PBE gives RhIrAl2 (space group P4/mmm) a mean atomic volume of 13.7 A^3/atom.
PET-MAD-S 1.6 (machine-learned potential) gives trigonal Nb4Al2CN (space group No. 164) a mean atomic volume of 14.3 A^3/atom.
r2SCAN predicts that cubic NbSe (space group No. 221) has a mean atomic volume of 21.3 A^3/atom.
PBEsol predicts that tetragonal HfZrCAs (space group No. 123) has a mean atomic volume of 16.1 A^3/atom.
PET-OMat-S (machine-learned potential) gives LaIrSi3 (space group I4mm) a mean atomic volume of 18.3 A^3/atom. When LaIrSi3 (I4mm) is measured, the volume is 17.99 Å³/atom (diffraction).
PET-OMat-S (machine-learned potential) gives antifluorite Na2Se (-1% biaxial strain parallel to (110)) a mean atomic volume of 26.5 A^3/atom. In the lab, unstrained Na2Se (Fm-3m) shows a volume of 26.31 Å³/atom (diffraction).
PET-OMAD-S (machine-learned potential) gives cubic Hf4Ni4Sn3Ge (space group No. 215) a mean atomic volume of 17.8 A^3/atom.
optB88-vdW gives cubic SrBi3 (space group No. 221) a mean atomic volume of 33.7 A^3/atom.